{"formula": "B1 BaSe", "case": "(1 1 0) slab, 9.4 Å slab", "xc": "PBE", "theoretical smallest direct gap [eV]": 2.085, "experiment": "bulk BaSe (NaCl structure, Fm-3m): smallest direct gap 3.66 eV (2 K, at X)"}
{"formula": "beta-PbO", "sg": "Pbcm", "case": "sheet, 1 layer", "xc": "HSE06@PBE", "theoretical smallest direct gap [eV]": 3.917, "experiment": "bulk PbO (P4/nmm): smallest direct gap 2.84 eV (300 K, optical absorption)"}
{"formula": "SnGeSi4", "sg": "Cm", "case": "(0 1 0) slab, H-capped slab of thickness 8.0 Å", "xc": "HSE06", "theoretical smallest direct gap [eV]": 1.913}
{"formula": "zinc blende AlSb", "xc": "HSE06@PBE", "theoretical smallest direct gap [eV]": 2.136, "experiment": "smallest direct gap 2.3 eV (zincblende, 295 K, critical point E0, electroreflectance)"}
{"formula": "Li2ClBr", "sg": "P3m1", "case": "(11-20) slab, 8.0 Å slab", "xc": "HSE06", "theoretical smallest direct gap [eV]": 6.532}
{"formula": "InGaS2", "sg": "P3m1", "case": "ultrathin sheet, thickness of 3 layers", "xc": "HSE06@PBE", "theoretical smallest direct gap [eV]": 2.089}
{"formula": "In2BAs3", "sg": "Imm2", "case": "(100) surface, 5.9 Å film", "xc": "PW91", "theoretical smallest direct gap [eV]": 0.510}
{"formula": "wurtzite InAs", "sg": "P63mc", "xc": "HSE06", "theoretical smallest direct gap [eV]": 0.483, "experiment": "InAs (wurtzite, P63mc): band gap 0.48 eV (nanostructure, 10 K, polarized photocurrent spectroscopy)"}